According to AM05, tetragonal TaMoVO₆ (#102) (remark: not the ground state) has a near-Fermi-level density of states (DOS, window half-width ≈ 0.4 eV) of 0.476 states/eV per atom, a degree of spin polarisation around EF of 73.76 % and a highest spin moment of any atom of 1.767 Bohr magnetons.
At the r2SCAN level, rhombohedral strontium carbonate (#160) (under uniaxial strain of +2% in the [1-100] direction, other dimensions fixed) shows an elastic strain energy of 2.376 meV per atom and a uniaxial tensile stress (negative in compression) of 2.881 GPa.
According to HSE06, alpha-iron disilicide (biaxial ε∥ = -0.8%, (001) plane) has a mean atomic volume of 11.9 Å³/atom. Measurements on unstrained FeSi2 (P4/mmm) find a volume of 12.88 Å³/atom (diffraction).
At the LDA level, monoclinic InSbS₃ (#12) (biaxial ε∥ = +1%, (100) plane) shows a theoretical band-gap energy of 0.94 eV.
According to mBEEF, cubic CdFeCs₂C₆N₆ (#225) (under 2 GPa pressure) has a mean atomic volume of 18.9 Å³/atom.
At the r2SCAN level, V2CP MAX phase (P63/mmc) shows a unit cell dimension a of 3.067 Å, a c-axis lattice parameter of 10.82 Å, a theoretical density of 5.459 g cm⁻³ and a mean nearest-neighbour (NN) spacing of 2.153 Å. Experimentally, it has a = 3.07, c = 10.91 Å (MAX phase) and a density of 5.38 g/cm³.
At the AM05 level, BiPO4 (Cmcm) (at 8 GPa) shows an average high-frequency dielectric constant of 4.311 and a polarization-averaged long-wavelength refractive index of 2.076.
According to optB86b-vdW, cubic AgPdTi₂ (#225) has a net magnetic moment μ of 0.28 μB/atom.
At the r2SCAN level, monoclinic MgKBO₃ (#15) (remark: without LO-TO splitting) shows a highest phonon wavenumber at q = 0 (without LO–TO splitting) of 1285 cm^-1.
At the LDA level, LaScTa2O8 (C2) (-3% biaxial strain in the (100) plane) shows a theoretical direct band gap of 3.642 eV.
According to r2SCAN-L, monoclinic Al₂InNSb₂ (#8) has a near-Fermi-level density of states (DOS, window half-width ≈ 0.2 eV) of 0.265 states/eV per atom.
At the PBEsol level, Cd2OSe (P3m1) (at 1 GPa) (remark: without LO-TO splitting) shows a highest phonon wavenumber at q = 0 (without LO–TO splitting) of 411 cm^-1.
According to MACE-MPA-0 (machine-learned potential), monoclinic Ti₂LaKO₆ (#12) (uniaxial strain ∥ [010]: +1%) has a mean atomic volume of 17.3 Å³/atom.
According to MS-PBEl, tetragonal Nb₃Ta₅ (#123) has a near-Fermi-level density of states (DOS, window half-width ≈ 0.2 eV) of 1.374 states/eV per atom.
At the HSE06+D3(BJ) level, ZrSeS4 (P2/m) shows an enthalpy of formation of -0.78 eV atom⁻¹.
According to PBEsol, orthorhombic InAgPdNi (#47) (remark: doubtful) has an average Fermi velocity of 4.816 10⁵ m/s.